HfPt2Au (P4/mmm) by DFT-PBEsol (remark: without LO-TO splitting) → highest zone-center phonon frequency 152 cm-1
Ti3WAl4 (C2/m) by EAM (force field) (remark: without LO-TO splitting) → highest zone-center phonon frequency 297 cm-1
GaInAsSb (I212121) by DFT-r2SCAN (remark: without LO-TO splitting) → highest zone-center phonon frequency 233 cm-1
N (elemental nitrogen) (P42/mnm), under 3 GPa by PBEsol+D3(BJ) (remark: without LO-TO splitting) → highest zone-center phonon frequency 2444 cm-1; vs expt.: N2 (Pa-3) at ambient pressure: highest zone-centre phonon 2328 cm⁻¹ (Raman)
ScPdSn (F-43m) by DFT-HSE06 (remark: without LO-TO splitting) → highest zone-center phonon frequency 209 cm-1
InSnCu4 (F-43m) by DFT-r2SCAN (remark: without LO-TO splitting) → highest zone-center phonon frequency 279 cm-1
alpha-trisilicon tetranitride, under +4.5% shear between [0001] and [11-20] by DFT-PBEsol (remark: without LO-TO splitting) → highest zone-center phonon frequency 1014 cm-1; vs expt.: unstrained Si3N4 (P31c): highest zone-centre phonon 1034 cm⁻¹ (powder, Raman spectroscopy at room temperature)
ZnW2O4 (Fd-3m), (111)-plane biaxial strain: -2.25%, cell clamped out of plane by DFT-r2SCAN (remark: without LO-TO splitting) → highest zone-center phonon frequency 820 cm-1
FeB-type manganese monoboride, +1% (100) biaxial strain by PET-OMat-S (machine-learned potential) (remark: without LO-TO splitting) → highest zone-center phonon frequency 737 cm-1
Mg3GeSe4 (I-42m) by DFT-PBEsol (remark: without LO-TO splitting) → highest zone-center phonon frequency 280 cm-1
GaAgYCa (F-43m) by PET-MAD-S 1.6 (machine-learned potential) (remark: without LO-TO splitting) → highest zone-center phonon frequency 192 cm-1
BiGaSr2O6 (C2/m), at the lattice parameters of Sr2AuBiO6 by DFT-r2SCAN (remark: without LO-TO splitting) → highest zone-center phonon frequency 673 cm-1